As measured, CdSnAs2 (I-42d) has a Debye temperature of 234.4 K (T -> 0 K).
Task: estimate the PET-OMat-S (machine-learned potential) result for CdSnAs2 (R-3m).
Answer: θ<sub>D</sub> from elastic constants 203.0 K

As measured, MgN2Si (Pna21) has a Debye temperature of 900 K (polycrystal, from elastic constants).
Task: estimate the DFT-LDA result for chalcopyrite MgN<sub>2</sub>Si.
Answer: θ<sub>D</sub> from elastic constants 830.9 K

Task: estimate the DFT (PBEsol) result for ordered AlAs<sub>0.5</sub>Sb<sub>0.5</sub> (No. 156).
Answer: θ<sub>D</sub> from elastic constants 316.1 K

Task: estimate the MACE-MPA-0 (machine-learned potential) result for ordered Sn<sub>0.3</sub>Ge<sub>0.4</sub>Si<sub>0.3</sub> (No. 8).
Answer: θ<sub>D</sub> from elastic constants 267.2 K